| formula | symmetry | measured | theory | result |
|---|---|---|---|---|
| calcium zinc oxysulfide | P6<sub>3</sub>mc, no. 186 | a = 3.757 Å (hexagonal) | PBE | cell length a 3.775 Å; c 11.487 Å |
| YAP (yttrium orthoaluminate) | - | a = 5.33, b = 7.37, c = 5.18 Å (on the paper's own axes) | revTPSS | cell length a 5.335 Å; unit-cell parameter b 7.399 Å; c 5.194 Å |
| Na2MoO4 | Fd-3m | a = 9.109 Å (298 K, diffraction) | HSE06 | cell length a 9.119 Å |
| Cs2AgInCl6 double perovskite | Fm-3m | a = 10.47 Å (cubic double perovskite (elpasolite), 300 K, powder XRD) | r2SCAN+rVV10 | cell length a 10.423 Å |